Simulation summary

* trizinc diantimonide (Zn₃Sb₂) (Pn3̄m): PET-OMat-S (machine-learned potential) mean atomic volume 26 A^3/atom
* iron (Fe) (I4/mmm): PET-OMat-S (machine-learned potential) (remark: doubtful) mean atomic volume 10 A^3/atom [lab value: Fe (Im-3m): volume 11.78 Å³/atom (298 K, diffraction)]